Q: What does HSE06@PBE give for rhombohedral GaAlO₃ (space group R3̄, No. 148) (+0.75% equibiaxial strain in (0001))?
A: The calculated minimum direct band gap is 5.356 eV.
When GaAlO3 (alloy, R-3c) is measured, the band gap is 6.45 eV (film, XPS energy-loss onset).